Within PBEsol, BaCaGa2Bi2 (P2/m, no. 10) (uniaxial strain ε = +1.2% along [100]) is found to have a volume of 30.6 Å³ per atom. LaBiAl2O6 (I-42m, no. 121) was studied in PBEsol, where its volume equals 10.7 Å³ per atom. chromium(III) fluoride (R-3c, no. 167) (↑↓↑↓ spin stacking of (0001) planes) was studied in PBEsol+U, where its volume equals 11.5 Å³ per atom. LiAgGeO3 (Pmm2, no. 25) was studied in PBE, where its volume equals 14.0 Å³ per atom. Within GFN1-xTB (tight binding), 4H-Ge (P63/mmc) is found to have a volume of 24.4 Å³ per atom. In the lab, Ge (Fd-3m) shows a volume of 22.64 Å³/atom (298 K, diffraction). CdSn2O3 (C2/m, no. 12) (uniaxial strain ε = +1.2% along [010]) was studied in r2SCAN, where its volume equals 17.8 Å³ per atom. CuCr4VS8 (F-43m, no. 216) was studied in SevenNet-l3i5 (machine-learned potential) (remark: not the ground state), where its volume equals 17.8 Å³ per atom. VGe2Sb (R3m, no. 160) was studied in PBEsol, where its volume equals 19.2 Å³ per atom.